Computed values

## InGaAlAs3 (Cc)
HSE06 results
computed electronic band gap: 1.46 eV

## monoclinic LaScTa2O8 (C2, monoclinic), ε_biax = -2% in the (100) plane
evGW0@PBEsol results
computed electronic band gap: 5.97 eV

## Y-Au-Li compound YAuLi (Cm)
HISS results
computed electronic band gap: 0.00 eV

## Zr2CO (R-3m), at 2 GPa
HSE06 results
computed electronic band gap: 0.00 eV

## GeSi$_{5}$ (Imm2)
evGW0@PBEsol results
computed electronic band gap: 1.01 eV

## RbYS$_{2}$ (rubidium yttrium sulfide) (R$\bar{3}$m), on the lattice of CsYS2
PBE0-1/3 results
computed electronic band gap: 4.61 eV
measured: RbYS2 (R-3m): band gap 4.04 eV (doped, band edge in photoluminescence excitation)

## Ti$_{2}$CuGe (titanium copper germanide) (P4/mmm), +0.5% biaxial strain in the (001) plane
HSEsol results
computed electronic band gap: 0.00 eV

## Nowotny–Juza LiZnP
HSE06 results
computed electronic band gap: 1.90 eV
measured: band gap 2.04 eV (half-Heusler)

## LaPd4In2 (I4/mmm)
HSE06 results
computed electronic band gap: 0.00 eV

## In$_{3}$AsS$_{2}$Se$_{4}$ (Cm), on the lattice of Sb3AsS2Se4
HSEsol results
computed electronic band gap: 0.92 eV

## anatase-type TaNO
HSE06 results
computed electronic band gap: 2.59 eV
measured: TaNO (phase not stated): band gap 2.4 eV (n-type)

## NaCdPTe$_{4}$ (I$\bar{4}$)
PBEsol results
computed electronic band gap: 0.80 eV

## Ca$_{2}$MgPAs (Cmc2$_{1}$), +0.8% biaxial strain in the (010) plane
DD-PBE0 results
computed electronic band gap: 2.03 eV

## MgHfCuZn (F-43m)
HSE06 results
computed electronic band gap: 0.00 eV

## BaSr5Se2Te4 (C2/m)
HSE06 results
computed electronic band gap: 2.45 eV

## TaPdTe$_{3}$S (P3m1)
rVV10 results
computed electronic band gap: 0.00 eV